DFT results

Formula & Space group & System & Functional & Atomic volume [A^3/atom] & measured \\
\hline
gray As & R-3m & +2% uniaxial strain along [1-100] & LDA & 21 & unstrained As (R-3m): volume = 21.33 Å³/atom (78 K, diffraction) \\
O$_{4}$SiSn & P312, trigonal & P312 order with 12% unlike pairs & r2SCAN & 19 & - \\